DFT results

monoclinic ordered Mg0.4Cd0.6Se0.2S0.8 [Cm, #8]; GGA-PBEsol; V/N: 24.5 Å³ per atom
triclinic In2 Mg1 S3 Se1 [P1, #1], ε = +3.6% along [100], all other strain components zero; r²SCAN; static dielectric constant ε0: 8.2
triclinic Ag1 Au1 N4 Te2 [P-1, #2]; r²SCAN+D3(BJ)-ATM+SOC; V/N: 26.7 Å³ per atom
tetragonal Cu1 Hg2 In1 Se4 [I-42m, #121]; PET-OMat-S (machine-learned potential); elastic stiffness coefficient c44: 25.48 GPa; ν (Hill average): 0.334; longitudinal wave speed cL in a polycrystal: 3.238 km/s; transverse sound velocity vt of the polycrystalline aggregate: 1.617 km/s; Debye temperature ΘD from the average sound velocity: 178.0 K
orthorhombic Pb4 Se5 Sr1 [Immm, #71]; GGA-PBEsol; V/N: 28.8 Å³ per atom
monoclinic Cd1 Pb1 Se4 Sn2 [C2/m, #12], under biaxial strain of +3% in the (010) plane, other dimensions fixed; r²SCAN (remark: without LO-TO splitting); top zone-centre optical mode: 153 cm-1
orthorhombic Ba3 O7 Sn2 [Cmmm, #65], under biaxial strain of +2% in the (001) plane, other dimensions fixed; r²SCAN; lowest optical-branch frequency at the BZ center (negative for an imaginary mode): 33.67 cm-1; mean high-frequency relative permittivity: 4.038; long-wavelength index of refraction (isotropic average): 2.010
monoclinic Co3 Lu1 Sc1 Ti1 [C2/m, #12]; GGA-PBEsol; enthalpy of formation: -0.32 eV/atom
cubic Al1 Li1 Pd1 Ti1 [F-43m, #216]; RPA@r²SCAN; enthalpy of formation: -0.60 eV/atom
ScNi [Pm-3m]; PET-OMat-S (machine-learned potential); V/N: 15.8 Å³ per atom [measured: volume = 15.94 Å³/atom (diffraction)]
TiGeO4 [I-4m2], 1 + 1 superlattice; evGW0@r²SCAN; calculated band gap Eg: 4.81 eV
tetragonal ordered Mg0.5Hg0.5SnP2 [I-4, #82], uniaxial strain ε = +0.8% along [001]; r²SCAN (remark: without LO-TO splitting); top zone-centre optical mode: 365 cm-1
YTiPt [P4/nmm]; rSCAN; enthalpy of formation: -0.93 eV/atom
monoclinic ordered FeAl1.5Ga0.5 [C2, #5]; r²SCAN; length of lattice vector a: 4.583 Å; b-axis length: 7.735 Å; cell length c: 4.819 Å; ρ: 5.784 g/cm^3; mean nearest-neighbour distance: 2.483 Å; ∠(a, c) of the conventional cell: 118.1 degrees
CsAcSeTe [R3m]; GGA-PBEsol; static dielectric constant ε0: 12.2
hexagonal Mg1 Ti5 [P-6m2, #187], 5 GPa; r²SCAN; V/N: 17.2 Å³ per atom